DFT results

We ran phonons alone in r2SCAN, at 300 K on C16 CuAl2 (spin-orbit: if heavy) and found that its intrinsic (phonon-limited) resistivity ρ at 300 K is 5.58 μΩ·cm and its electron mean free path λ at 300 K (r2SCAN, with any SOC correction) is 15.6 nm. Measurements on CuAl2 (I4/mcm) find a resistivity of 6.5 μΩ cm (295 K).

When Zr5CoSb3 in P63/mcm is calculated with PBEsol, the bulk modulus B_0 is 128 GPa.

We ran r²SCAN on NaNiF5 in P212121 and found that its crystal density is 3.65 g cm⁻³, its decomposition energy (negative if stable) is -15 meV/atom and its cohesive energy E_c is 3.56 eV atom⁻¹.

When LiVS2 in P63/mmc is calculated with r2SCAN+rVV10, the largest atom-resolved magnetic moment is 1.13 μB, the magnetization is 0.00 T and the min(E_non-FM) − E_FM is -56 meV per magnetic atom.

We ran r2SCAN+U on BaPb3Fe2Nb2O12 in Pmn21 and found that its V/N is 13.2 A^3/atom.

We ran HSE06 on Sr2TiTa2MoO12 in P3 and found that its V/N is 14.1 A^3/atom.

When ordered Mg0.5Cd0.5Sb in P212121 is calculated with r2SCAN+rVV10, the net spin moment is 0.00 μB per atom.

We ran PBEsol on Sn4P3 in R-3m and found that its net spin moment is 0.00 μB per atom.

When Au2Zn3 in Cmcm is calculated with r2SCAN+rVV10, the crystal density is 12.99 g cm⁻³, the decomposition energy (negative if stable) is -3 meV/atom, the cohesive energy E_c is 2.75 eV atom⁻¹ and the Fermi-level density of states is 0.22 per eV per atom.

We ran r2SCAN+rVV10 on the (10-10) surface of MoSe2 in P31m and found that its surface energy is 0.63 J/m².

When In3AlO6 in R-3 (carriers: electrons) is calculated with PBEsol, with HSE06's band energies, the acoustic-mode share of the resistance to electron transport, to the nearest 5 percent is 0.00 % and the DOS effective mass m*_d of electrons with HSE06 band energies is 0.26 m_0.

When Sc4MgPdAu9 in I4 is calculated with r²SCAN, the phonon-limited resistivity at 300 K along the most conductive direction (r2SCAN) is 17.19 μΩ·cm, the ρ_max/ρ_min over crystal directions in r2SCAN is 1.10, the phonon contribution to the resistivity at 77 K (Ziman formula, r2SCAN meta-GGA) is 3.47 μΩ·cm, the phonon-limited (1/ρ)(dρ/dT) at T = 300 K from r2SCAN is 0.353 % per K, the τ_Drude (300 K, r2SCAN) is 17.9 fs and the r2SCAN plasma frequency is 3.87 eV.

When InSBr in P21/c is calculated with HSE06+D3 (remark: relaxed again to an a axis 15% shorter than its try's, with a line 88% as strong at 312 cm⁻¹), the wavenumber of the most intense infrared band calculated with HSE06 is 254 cm⁻¹.

We ran Boltzmann equation in r2SCAN+U on MgMnGe2O6 in R3 (temperature: 300) and found that its average frequency-normalised phonon broadening at 300 K from r2SCAN+U Boltzmann transport calculations is 1.53 % and its wave-like tunneling fraction of the lattice thermal conductivity at 300 K from the Boltzmann transport equation with r2SCAN+U is 2.88 %.

When TmSb in Fm-3m is calculated with r2SCAN+rVV10, the bulk modulus B_0 is 70 GPa.

We ran HSE06 on CoAl3O6 in R3 (temperature: 300) and found that its phonon thermal conductivity in the direction of highest conductivity at 300 K from HSE06 Boltzmann transport calculations is 38.11 W/mK, its orientation-averaged phonon thermal conductivity at 300 K excluding phonon-isotope scattering (BTE with the HSE06 hybrid functional) is 36.14 W/mK, its relative contribution of four-phonon processes to the scattering of heat-carrying modes at 300 K, from the Boltzmann transport equation with HSE06 is 1.9 %, its phonon mean free path at which the normalized cumulative κ_L reaches 0.5 (BTE with HSE06, T = 300 K) is 73.6 nm, its phonon thermal conductivity along a at 300 K from the BTE with HSE06 force constants is 35.10 W/mK and its κ_L along b at 300 K (BTE, HSE06) is 35.10 W/mK.